Simulation summary

- CuAgHgSiSeTe3 (space group #1), cell parameters taken from NaAgHgSiSeTe3: DFT (PBEsol) (remark: without LO-TO splitting) highest-frequency Γ mode without LO–TO splitting 379 cm-1
- TaPO5 (space group P4/nmm), on the lattice of TaSbO5: DFT (PBEsol) (remark: without LO-TO splitting) highest-frequency Γ mode without LO–TO splitting 946 cm-1
- Sn2GePb5 (space group Pm), +4.5% biaxial strain in the (001) plane: PET-OMat-S (machine-learned potential) E_strained − E_unstrained 25.59 meV per atom, mean in-plane stress σ∥ (positive = tensile) 2.242 GPa
- SrMgPdZn (space group #160): MACE-MPA-0 (machine-learned potential) (remark: without LO-TO splitting) highest-frequency Γ mode without LO–TO splitting 264 cm-1
- KBrF (space group #139): HSE06 hybrid DFT average volume per atom 24.7 Å3/atom
- HfTiMoPd (space group P4mm): DFT-LDA (remark: doubtful: it includes the strain energy of another functional's geometry) formation energy per atom -0.43 eV/atom
- Sc3N2 (space group #164): r2SCAN meta-GGA average volume per atom 14.1 Å3/atom
- Li6OTe2 (space group Fm-3m): HSE06 hybrid DFT theoretical smallest direct gap 2.183 eV
- SiC (space group #12), uniaxial strain ∥ [100]: -1.2%: HSE06 hybrid DFT theoretical smallest direct gap 1.620 eV, E_strained − E_unstrained 2.149 meV per atom, uniaxial tensile stress (negative in compression) -5.379 GPa; vs lab value: unstrained SiC (cubic, F-43m): smallest direct gap 6.0 eV (300 K)
- TiPt3S8 (space group P-3m1): HSE06+D3(BJ) theoretical bandgap 0.23 eV
- Hf4InC2Se (space group #187): r2SCAN meta-GGA density of states N(E) averaged over approximately EF ± 0.2 eV 0.167 states/eV per atom
- TiRu2CN2 (space group #164): r2SCAN meta-GGA ρλ product along [001] 10.62 10⁻¹⁶ Ω m²
- CS14 (space group #166), at a pressure of 3 GPa: DFT-LDA average volume per atom 19.9 Å3/atom; vs lab value: CS14 (R-3m) at ambient pressure: volume 25.30 Å³/atom (diffraction)
- TaMoCoPt (space group Pmmm): r2SCAN meta-GGA average volume per atom 14.5 Å3/atom
- NiCuAl (space group Imm2), on the lattice of PtCuAl: DFT (PBEsol) bulk resistivity at room temperature 10.6 micro-ohm cm
- W3NbC4 (space group P-6m2): DFT (PBEsol) (remark: without LO-TO splitting) highest-frequency Γ mode without LO–TO splitting 748 cm-1
- B2NAs (space group #115): PET-MAD-S 1.6 (machine-learned potential) average volume per atom 9.6 Å3/atom
- FeB-type HfSi, +1.5% equibiaxial strain in (100): DFT (PBEsol) lowest zone-center optical phonon frequency (negative if imaginary) 106.3 cm-1
- NaLi2BiBr6 (space group R3): DFT (PBEsol) static k value 11.2
- NbRuSb half-Heusler: OFR2 theoretical bandgap 0.45 eV
- Ta5W (space group P2/m): EAM (force field) average volume per atom 17.6 Å3/atom
- HP-Bi2O3: CHGNet 0.3.0 (machine-learned potential) average volume per atom 16.9 Å3/atom; vs lab value: Bi2O3 (P-421c): volume 16.91 Å³/atom (diffraction)
- ScGeTe3 (space group #162), cell parameters taken from ScSiTe3: HSE06+D3(BJ) (remark: without LO-TO splitting) highest-frequency Γ mode without LO–TO splitting 316 cm-1
- Mg4LaY (space group #216), -1.5% equibiaxial strain in (110): DFT (PBEsol) density of states N(E) averaged over approximately EF ± 0.2 eV 1.054 states/eV per atom, E_strained − E_unstrained 2.880 meV per atom, mean in-plane stress σ∥ (positive = tensile) -1.222 GPa